First-principles data

Calculations on 2H-SiC (P63mc) with DFT (PBEsol) (remark: without LO-TO splitting) yield an ω_max(Γ) of 826 cm^-1. As measured, SiC (3-layer polytype, F-43m) has a highest zone-centre phonon of 795 cm⁻¹ (Raman).